Within B3LYP, rhombohedral Cd$_2$Zn$_3$SeTe$_4$ (R3m) (at 2 gigapascals) is found to have a calculated direct band gap of 1.728 eV.
orthorhombic HfTiGe$_2$ (Pmma) (uniaxial [001] strain of -3.6%) was studied in PBE (remark: doubtful), where its ΔE vs. the undeformed cell equals 6.918 meV atom⁻¹ and its uniaxial tensile stress (negative in compression) equals -3.247 GPa.
Within r²SCAN, monoclinic Cr$_2$Mn$_5$SbO$_{12}$ (C2/m) is found to have a net spin moment of 1.3 μB per atom.
Within r²SCAN, orthorhombic Ta$_2$NbSi$_6$ (C222) (ε$_{biax}$ = -3% in the (001) plane) is found to have an average volume per atom of 14 Å3/atom.
HfTi3O8 (I-42m) was studied in GLLB-SC (remark: doubtful), where its harmonic mean of the directional hole effective masses equals 1.986 m_e.
Within PBEsol, orthorhombic V$_3$Mn$_3$Sn$_2$ (Amm2) (ε$_{biax}$ = +1.6% in the (001) plane) is found to have a net spin moment of 0.4 μB per atom.
α-GeSe (Pnma) (-2% biaxial strain in the (100) plane) was studied in HSE06@PBE, where its calculated VBM–CBM gap equals 0.7 eV. Measurements on unstrained GeSe (Pnma) find a band gap of 1.13 eV (single crystal, room-temperature absorption).
rhombohedral Cu$_4$SnBi$_{10}$ (R3m) (in the unit cell of Cu$_4$SnSb$_{10}$) was studied in rev-vdW-DF2, where its density of states within about 0.4 eV of the Fermi energy equals 0.554 states/eV per atom.